Calculated properties

crystal	symmetry	case	functional	remark	maximum zone-center phonon frequency (no LO-TO splitting) [cm⁻¹]	observed
Cs2SiF6	Fm-3m	at 2.5 GPa	r2SCAN	without LO-TO splitting	734	Cs2SiF6 (Fm-3m) at ambient pressure: highest zone-centre phonon 723 cm⁻¹ (powder, infrared absorption in Nujol mull)
Ge2SeTe	P3m1	-	PET-OMat-S (machine-learned potential)	without LO-TO splitting	206	-
1T-hafnium(IV) selenide	-	-1% uniaxial strain along [11-20]	PET-OMat-S+D3(BJ) (machine-learned potential)	without LO-TO splitting	222	-
CsRbAgInF6	F-43m	-	PBEsol	without LO-TO splitting	497	-
Ag2Cu2Al3	I4mm	-	SevenNet-l3i5 (machine-learned potential)	doubtful: it relaxed to a cell whose proportions differ from the given one's by over 8%; without LO-TO splitting	306	-
trinickel tellurate	R3	-	SevenNet-0 (machine-learned potential)	not the ground state; without LO-TO splitting	606	highest zone-centre phonon 693 cm⁻¹ (single crystal, 4 K, polarized Raman)
WMoS2Se2	P-6m2	-1.2% biaxial strain in the (0001) plane	rev-vdW-DF2	without LO-TO splitting	423	-
In5NP2As2	R3m	-	PET-OMAD-S (machine-learned potential)	without LO-TO splitting	499	-
PbSn4Se5	I4/mmm	-	PET-OMAD-S (machine-learned potential)	without LO-TO splitting	134	-
L10 NiFe	P4/mmm	at 15 GPa	r2SCAN	without LO-TO splitting	346	-
GaAlP2	P3m1	-	PBEsol	without LO-TO splitting	444	-
rutile-type ZrO2	P42/mnm	-2.4% biaxial strain in the (100) plane	PBE	without LO-TO splitting	762	unstrained ZrO2 (monoclinic, P21/c): highest zone-centre phonon 757 cm⁻¹ (highest Raman-active mode, Raman spectroscopy)